## LuCoBN [P4/nmm]
MS1 results
volume: 11 Å³ per atom

## SbBiTeSe2 [Cm, no. 8]
DFT-LDA results
volume: 29 Å³ per atom

## MgZrAuAg [F-43m, no. 216]
HISS+SOC results
volume: 19 Å³ per atom

## trigonal Se [P3121], +0.8% biaxial strain in the (11-20) plane
r²SCAN+D3(BJ) results
volume: 27 Å³ per atom
experiment: unstrained Se (P3121): volume 26.10 Å³/atom (diffraction)

## W2GeSi3 [P4mm]
GGA-PBEsol results
volume: 14 Å³ per atom

## TiTa2Nb3 [P4/mmm]
r²SCAN+SOC results
volume: 18 Å³ per atom

## MgNbVO2F8 [Cm], +3.6% uniaxial strain along [100]
DFT-LDA results
volume: 14 Å³ per atom

## Cu2SnS3 (dicopper tin trisulfide) [Cc, no. 9]
MACE-MPA-0+D3(BJ) (machine-learned potential) results
volume: 19 Å³ per atom
experiment: volume 20.06 Å³/atom (293 K, diffraction)

## Mg2CdZn2O5 [R-3m, no. 166], +1.5% [1-100] uniaxial strain
PET-MAD-S 1.6 (machine-learned potential) results
volume: 10 Å³ per atom

## Zn3CdBi2P2N8 [P1, no. 1]
HISS results
volume: 13 Å³ per atom

## Mg3Cd2O5 [Immm, no. 71]
GGA-PBEsol results
volume: 11 Å³ per atom

## Cd4HgS2Se3 [R3m]
r²SCAN+rVV10 results
volume: 27 Å³ per atom

## K2AuBr4 [P4/mmm, no. 123]
r²SCAN results
volume: 34 Å³ per atom

## FeSi-type RhSn
PET-OMat-S (machine-learned potential) results
volume: 18 Å³ per atom
experiment: volume 16.92 Å³/atom (diffraction)

## YPd2Si2 [I4/mmm, no. 139]
PET-OMAD-S (machine-learned potential) results
volume: 17 Å³ per atom

## In2NSb [R3m, no. 160]
r²SCAN results
volume: 22 Å³ per atom

## MoV5 [Cmmm, no. 65]
r²SCAN results
volume: 14 Å³ per atom

## Na2TlPSe4 [I-42m]
r²SCAN results
volume: 28 Å³ per atom

## Al5As3Sb2 [R3m]
PET-MAD-S 1.6+D3(BJ) (machine-learned potential) results
volume: 25 Å³ per atom

## W2IrCuAl2 [F222, no. 22]
PET-OMAD-S (machine-learned potential) results
volume: 15 Å³ per atom

## Sr2CaBN3 [P4/mmm, no. 123]
GGA-PBEsol results
volume: 16 Å³ per atom

## In2GaSe3 [C2/m, no. 12]
vdW-DF2 results
volume: 32 Å³ per atom

## Ra2AsI [R-3m, no. 166], -3% [11-20] uniaxial strain
GGA-PBEsol results
volume: 43 Å³ per atom

## LaPd4Al3 [R-3m]
HISS results
volume: 18 Å³ per atom

## AgInZrSe3 [P21/m, no. 11]
PET-OMat-S (machine-learned potential) results
volume: 26 Å³ per atom

## CsRb2InBr4 [P2/m, no. 10]
GGA-PBEsol results
volume: 40 Å³ per atom

## BaHfP2 [C2/m, no. 12]
HSE results
volume: 24 Å³ per atom

## Rb2TiCl4Br2 [I4/mmm, no. 139], +2.4% isotropic strain within the (001) plane
r²SCAN+rVV10 results
volume: 29 Å³ per atom

## WAl2 [Cmcm, no. 63]
HSE12s results
volume: 15 Å³ per atom

## V4C2PS [P-6m2, no. 187]
SevenNet-l3i5 (machine-learned potential) results
volume: 11 Å³ per atom

## In [Im-3m]
DFT-LDA results
volume: 25 Å³ per atom
experiment: In (I4/mmm): volume 26.02 Å³/atom (diffraction)

## ScAuSe2 [R-3m, no. 166]
r²SCAN results
volume: 26 Å³ per atom